First-principles data

When a two-dimensional crystal of hexagonal PbBr2 (P63mc) (number of layers: 4) is calculated with r2SCAN meta-GGA (remark: doubtful), the electron affinity (EA) is 4.13 eV.

When the (10-10) surface of wurtzite AlAs (P63mc) (10.5 Å film) is calculated with HSE06@PBE, the theoretical direct gap Eg,dir is 2.362 eV. Experiment gives bulk AlAs (F-43m) a smallest direct gap of 3.13 eV (Gamma-Gamma).

We ran DFT (PBE) on orthorhombic Na2LiS3 (Amm2) (remark: doubtful: it includes the strain energy of another functional's geometry) and found that its enthalpy of formation is -0.82 eV per atom.

We ran DFT (PBE) on the (001) surface of Ti2Sb (I4/mmm) (22.2 Å film) and found that its DOS near EF (about ±0.2 eV) is 0.931 states/eV per atom.

We ran PET-OMat-S+D3(BJ) (machine-learned potential) on a (11-20)-oriented surface of trigonal CdZn2S2Se (P3m1) (film thickness 3.9 Å) and found that its E_surf is 0.42 J/m².

When monoclinic MgZn3Sn2Si2N8 (C2) is calculated with vdW-DF2 (remark: doubtful: it includes the strain energy of another functional's geometry), the enthalpy of mixing ΔH_mix from the I-4 end members Mg2SnSiN4 and Zn2SnSiN4 is -2.696 meV per atom.

We ran PBE0 on N substituting for O (4-fold site) in monoclinic HfO2 (P21/c) (6.25% N-doped) and found that its theoretical largest energy gap near the Fermi level is 3.182 eV, its theoretical E_gap (HOMO-LUMO) is 2.812 eV, its total spin moment ms of the cell is 1 Bohr magnetons and its largest atomic spin magnetic moment is 0.499 Bohr magnetons. Measurements on undoped HfO2 (monoclinic, P21/c) find a band gap of 5.7 eV.

When a neutral In vacancy (4-fold site) in a sheet of ZnIn2S4 (relative to the pure elements, supercell of 28 atoms) is calculated with r2SCAN+D3(BJ) (remark: doubtful: it includes the strain energy of another functional's geometry), the formation enthalpy is 3.74 eV.

We ran DFT (PBE) on the (11-20) surface of MgSnN2 (P-6m2) (5.6 Å film) and found that its mean nearest-neighbor separation is 2.116 Å, its separation of the film's two opposite outermost atomic planes is 3.743 Å and its separation of the closest pair of atoms is 2.095 Å.

We ran DFT (PBEsol) on Pb substituting for In in orthorhombic InBr (Cmcm) (substitution level 1/12) and found that its cell parameter a is 4.430 Å, its cell parameter along the b axis is 11.95 Å, its cell length c is 4.543 Å, its average of the 9 shortest interatomic distances from the doping site is 3.267 Å and its change in average atomic volume is -1.135 %.

We ran DFT (PBEsol) on a (100)-oriented surface of rutile VO2 (P42/mnm) (film thickness 9.1 Å) and found that its workfunction is 5.74 eV. Experimentally, VO2 (P21/c) has a work function of 4.81 eV.

We ran r2SCAN meta-GGA on a (010)-oriented surface of orthorhombic Ta2AsP (Imm2) (film thickness 8.4 Å) (remark: doubtful: it includes the strain energy of another functional's geometry) and found that its E_surf is 2.78 J/m².

When monoclinic V4MoWO16 (C2) is calculated with PET-OMat-S (machine-learned potential), the volume per atom is 13.5 Å3/atom.

We ran HSE06@PBE on a two-dimensional crystal of monoclinic Ge4S2SeTe (Cm) (1L) and found that its ionisation energy is 4.73 eV.

We ran AM05 on Ni substituting for Cu in lautite (CuAsS) (Pnma) (1 in 8) and found that its DOS near EF (about ±0.4 eV) is 0.189 states/eV per atom.

We ran revPBE on a (100)-oriented surface of cuprostibite (Cu2Sb) (film thickness 6.1 Å) and found that its theoretical Eg is 0.00 eV. Experimentally, bulk Cu2Sb (P4/nmm) has a band gap of 0 eV (a metal, no gap).